Calculated properties

When monoclinic MoTaSe₄ in #8 (biaxial ε∥ = +2%, (100) plane) is calculated with PBE+D3(BJ), the longest Se–X distance (X = first-shell neighbor) is 2.593 angstrom and the (100) out-of-plane strain is -0.858 %.
We ran PET-OMat-S (machine-learned potential) on cubic CoRu₇ in #229 and found that its lowest optical phonon frequency at Γ (imaginary shown as negative) is -251.2 cm⁻¹.
When GaAlP2 in P3m1 (at 1 GPa) is calculated with GFN1-xTB (tight binding), the volume per atom is 22 A^3/atom.
When B2AsSb in P-4m2 (-1% biaxial strain in the (001) plane) is calculated with MACE-MPA-0+D3(BJ) (machine-learned potential), the volume per atom is 16 A^3/atom.
When rhombohedral Sn₃Ge₂Si₉ in #160 is calculated with DFT-PBE, the unit-cell edge length a is 4.039 angstrom, the c-axis length is 70.58 angstrom, the calculated density is 3.768 g/cc and the mean distance to the closest neighbouring atom is 2.450 angstrom.
When cubic scandium phosphide in #225 is calculated with DFT (r2SCAN), the volume per atom is 19 A^3/atom. Measurements on it find a volume of 18.74 Å³/atom (diffraction).
When cubic Cu₄ScY₃ in #229 (+3% (001) biaxial strain, out-of-plane dimension fixed) is calculated with DFT (r2SCAN), the DOS within ~0.2 eV of EF is 0.624 states/eV per atom, the strain energy per atom is 18.41 meV/atom and the average in-plane stress (tensile positive) is 4.735 GPa.
We ran LAK on CoPtCu in P3m1 (+1.6% biaxial strain in the (0001) plane, other dimensions held) and found that its total magnetic moment per atom is 0.8 μ_B/atom.
When trigonal HfSSe in #156 (biaxial ε∥ = +3%, (0001) plane) is calculated with PET-OMat-S+D3(BJ) (machine-learned potential), the strain energy per atom is 18.59 meV/atom and the average in-plane stress (tensile positive) is 4.155 GPa.
We ran HSE06@PBE on tetragonal ZrPbO₂Se in #123 (at 10 GPa) and found that its computed band-gap energy is 1.2 eV.
We ran DFT-PBEsol on SnSe2 in I-42d (remark: doubtful) and found that its static k value is 16. In experiments on SnSe2 (P-3m1), the static permittivity is 23.2 (in the basal plane, infrared reflectivity).
When tetragonal W₂LaNaSe₈ in #82 is calculated with PET-OMat-S (machine-learned potential), the formation energy is -0.6 eV atom⁻¹.
We ran WC on Ge3N4 in I-43d and found that its computed minimum direct energy gap is 1.886 eV.
When rhombohedral silver tantalate in #167 is calculated with hybrid DFT (HSE06), the computed minimum direct energy gap is 3.297 eV.
We ran DFT-PBEsol on monoclinic MnMg₂B₆ in #12 and found that its DOS within ~0.2 eV of EF is 0.269 states/eV per atom, its spin polarization around the Fermi energy is 5.32 % and its largest atomic spin magnetic moment is 3.125 μ_B.
When TiTaO4 in P-4m2 (at 16 GPa) is calculated with DFT-PBEsol, the total magnetic moment per atom is 0.1 μ_B/atom.
We ran PBE+U on monoclinic CoCdPO₅ in #5 and found that its volume per atom is 14 A^3/atom.
When InGaScAlS6 in R3 is calculated with DFT-PBEsol, the volume per atom is 19 A^3/atom.
When cryolite-type sodium hexafluoronickelate(III) is calculated with PBE+U, the formation energy is -2.6 eV atom⁻¹.
When Fe2CoNi in P4/mmm is calculated with DFT-PBEsol, the mean carrier speed at the Fermi energy is 3.099 10⁵ m/s and the largest atomic spin magnetic moment is 2.513 μ_B.
When tetragonal Sb₂POBr in #129 is calculated with SevenNet-0 (machine-learned potential), the lowest optical phonon frequency at Γ (imaginary shown as negative) is -94.64 cm⁻¹.
We ran DFT-PBEsol on cubic TiSc₃N₄ in #221 and found that its calculated density is 4.682 g/cc, its mean distance to the closest neighbouring atom is 2.196 angstrom, its unit-cell edge length a is 4.391 angstrom and its mean bond length between the Ti site and its 6 nearest neighbours is 2.196 angstrom.
When Pt4Ni2CuAgAl8 in Imm2 (+3% biaxial strain in the (001) plane) is calculated with DFT (r2SCAN), the DOS within ~0.4 eV of EF is 0.285 states/eV per atom.
When orthorhombic AlSc₇N₈ in #65 is calculated with PET-OMAD-S (machine-learned potential), the formation energy is -2.0 eV atom⁻¹.
When hexagonal PdCo in #187 (uniaxial [0001] strain of -1.5%) is calculated with DFT-PBEsol (remark: without LO-TO splitting), the maximum zone-center phonon frequency (no LO-TO splitting) is 279 cm⁻¹.
When L12 Ni₃Fe in #221 is calculated with DFT-PBE, the C12 is 153.4 GPa, the C44 is 128.0 GPa, the largest atomic spin magnetic moment is 2.897 μ_B, the Poisson's ratio νH in the Hill approximation is 0.290, the longitudinal sound speed in the polycrystalline material is 6.083 km s⁻¹ and the shear sound speed (polycrystalline) is 3.311 km s⁻¹. Experimentally, it has a C12 of 148 GPa (298 K), a C44 of 124 GPa (298 K) and an ordered moment of 2.97 μB (Cu3Au type, for Fe, ordered, neutron diffraction).
When hexagonal IrLi₈O₆ in #185 is calculated with DFT-PBE (remark: doubtful: the k-mesh, or the interpolation on it, may be too coarse), the DOS within ~0.4 eV of EF is 0.071 states/eV per atom.
We ran SevenNet-l3i5 (machine-learned potential) on tetragonal Sn₂ZrBa₃O₉ in #123 and found that its lowest optical phonon frequency at Γ (imaginary shown as negative) is 72.25 cm⁻¹.
When MnS in R-3m is calculated with DFT-PBEsol, the computed band-gap energy is 0.3 eV.
We ran DFT-PBEsol on orthorhombic Sn₂CSi₅ in #35 (uniaxial [100] strain of -3%) and found that its longest C–X distance (X = first-shell neighbor) is 1.955 angstrom and its mean ε_trans is 1.039 %.
We ran rev-vdW-DF2 on YSc2N3 in Immm and found that its formation energy is -2.1 eV atom⁻¹.
We ran SCAN on rhombohedral NbTlCs₄Br₁₂ in #166 (remark: doubtful: it includes the strain energy of another functional's geometry) and found that its formation energy is -1.5 eV atom⁻¹.